Calculated properties

With HSE06@PBE, we obtain for ZrS₂ in P2₁/c a calculated direct band gap of 1.922 eV.

Calculations on GeSiO₄ in Cmmm with DFT-PBE yield a calculated direct band gap of 2.914 eV.

With DFT-PBE, we obtain for a (100) slab of tetragonal HfO₂ (3.6 Å thick film) a calculated direct band gap of 3.874 eV. Measurements on bulk HfO2 (monoclinic, P21/c) find a smallest direct gap of 5.61 eV (powder, 300 K, diffuse reflectance).

Calculations on W₂Te₃S in Cm with DFT-r2SCAN yield a calculated direct band gap of 1.120 eV.

With HSE06@PBE, we obtain for a film with its surfaces parallel to the (001) planes of MgS (approximately 10 Å thick) a calculated direct band gap of 4.264 eV.

With DFT-r2SCAN, we obtain for a (100) slab of In₅P₃Sb₂ in Imm2 (6.5 Å thick film) a calculated direct band gap of 0.939 eV.

With DFT-HSE06, we obtain for a sheet of MoSeTe in Pm (2 layers) a calculated direct band gap of 1.647 eV.

With PBE+D4, we obtain for a (110) slab of zinc-blende GaAs (16.3 Å thick film) a calculated direct band gap of 0.674 eV. Measurements on bulk GaAs (sphalerite, F-43m) find a band gap of 1.42 eV (298 K).